tetragonal In2Ni4Ir2BC [I4/mmm] | SOGGA | average DOS within approximately ±0.4 eV of the Fermi level: 0.515 states/eV per atom | frequency of the highest optical mode at Γ in the computed cell: 881.6 cm^-1
orthorhombic TiTa5N6 [Imm2] | r2SCAN | average DOS within approximately ±0.4 eV of the Fermi level: 0.126 states/eV per atom
C2GeSi5 [Pmm2] | r2SCAN | average DOS within approximately ±0.4 eV of the Fermi level: 0.057 states/eV per atom | frequency of the highest optical mode at Γ in the computed cell: 810.9 cm^-1
orthorhombic iron platinum (FePt) [Pmma] | r²SCAN+rVV10 | average DOS within approximately ±0.4 eV of the Fermi level: 0.700 states/eV per atom | max. atomic spin moment m_s: 3.236 μB [lab value: FePt (chemically ordered): ordered moment = 2.8 μB (for Fe, neutron diffraction)]
monoclinic Al2Cr3MnB4 [Cm] | optB88-vdW+SOC | average DOS within approximately ±0.4 eV of the Fermi level: 0.441 states/eV per atom
WTlOBr4 [C2/m] | HSE06 | average DOS within approximately ±0.4 eV of the Fermi level: 0.396 states/eV per atom
orthorhombic Zn6Au2CuNb3 [Cmmm], -2.4% uniaxial strain along [010] | vdW-DF2 | average DOS within approximately ±0.4 eV of the Fermi level: 0.465 states/eV per atom | σ (uniaxial, tension positive): -1.073 GPa
tetragonal ordered Y3CuAl0.5In1.5 [I4mm] | HISS | average DOS within approximately ±0.4 eV of the Fermi level: 0.450 states/eV per atom
tetragonal ordered W0.5Mo0.5Si1.75Ge0.25 [I4mm] | optPBE-vdW | average DOS within approximately ±0.4 eV of the Fermi level: 0.154 states/eV per atom
cubic tetracobalt nitride (Co4N) [Pm-3m] | r²SCAN+rVV10 | average DOS within approximately ±0.4 eV of the Fermi level: 0.864 states/eV per atom | spin polarization ratio near the Fermi energy: -78.75 % | max. atomic spin moment m_s: 2.104 μB [lab value: Co4N (Pm-3m): ordered moment = 1.75 μB (film, for Co, 17 K, polarised neutron reflectivity at 0.5 T)]
orthorhombic ordered Hf0.5Zr0.5AuAl [Amm2] | LDA | average DOS within approximately ±0.4 eV of the Fermi level: 0.376 states/eV per atom
In2Ge2Ga2TeSe5 [Amm2] | r2SCAN | average DOS within approximately ±0.4 eV of the Fermi level: 0.262 states/eV per atom | frequency of the highest optical mode at Γ in the computed cell: 175.5 cm^-1
monoclinic molybdenum monocarbide (MoC) [P2_1/m] | optB86b-vdW | average DOS within approximately ±0.4 eV of the Fermi level: 0.480 states/eV per atom
rhombohedral ordered Sn0.4Ge0.3Si0.3 [R3m] | vdW-DF3-opt1 | average DOS within approximately ±0.4 eV of the Fermi level: 0.148 states/eV per atom
orthorhombic WGe5C6 [C222], at 3 GPa | AM05 | average DOS within approximately ±0.4 eV of the Fermi level: 0.324 states/eV per atom
monoclinic ordered Ba0.5Ca0.5AgSn [C2] | BLYP | average DOS within approximately ±0.4 eV of the Fermi level: 0.336 states/eV per atom
Mg5CdZn4Sn2 [I4/mmm], +2.4% biaxial strain in the (001) plane, other dimensions held | HSE06 | average DOS within approximately ±0.4 eV of the Fermi level: 0.318 states/eV per atom
CaAgCuSi2 [F222] | mBEEF | average DOS within approximately ±0.4 eV of the Fermi level: 0.303 states/eV per atom
monoclinic ordered Ba0.5Sr0.5Bi5 [C2/m], +4.5% shear strain between [010] and [100] | HISS (remark: doubtful: it relaxed to a cell whose proportions differ from the given one's by over 8%) | average DOS within approximately ±0.4 eV of the Fermi level: 0.343 states/eV per atom | strain energy per atom: 2.688 meV atom⁻¹ | σ_shear: 0.557 GPa
monoclinic Al3InZn [Cm] | BEEF-vdW | average DOS within approximately ±0.4 eV of the Fermi level: 0.403 states/eV per atom
Fe2Pd5Pt [I4/mmm] | r2SCAN | average DOS within approximately ±0.4 eV of the Fermi level: 0.714 states/eV per atom | spin polarization ratio near the Fermi energy: -43.26 % | frequency of the highest optical mode at Γ in the computed cell: 253.2 cm^-1 | max. atomic spin moment m_s: 3.572 μB | FePt3–FePd3 mixing energy (Pm-3m endmembers as reference): -8.926 meV atom⁻¹
tetragonal Ir3CuAl8 [P422] | PBEsol | average DOS within approximately ±0.4 eV of the Fermi level: 0.434 states/eV per atom | G_H: 42.34 GPa | aggregate Young's modulus Y (VRH): 114.4 GPa | frequency of the highest optical mode at Γ in the computed cell: 382.3 cm^-1 | isotropic Poisson ratio (VRH): 0.351
monoclinic Tl3Ag3TeSe5 [Cm] | PBEsol | average DOS within approximately ±0.4 eV of the Fermi level: 0.556 states/eV per atom | G_H: 21.40 GPa | aggregate Young's modulus Y (VRH): 57.65 GPa | frequency of the highest optical mode at Γ in the computed cell: 157.2 cm^-1 | AgTlSe2–AgTlTe2 mixing energy (R-3m endmembers as reference): 3.358 meV atom⁻¹ | isotropic Poisson ratio (VRH): 0.347
tetragonal Al2CuTi2 [I4mm] | vdW-DF3-opt2 | average DOS within approximately ±0.4 eV of the Fermi level: 0.707 states/eV per atom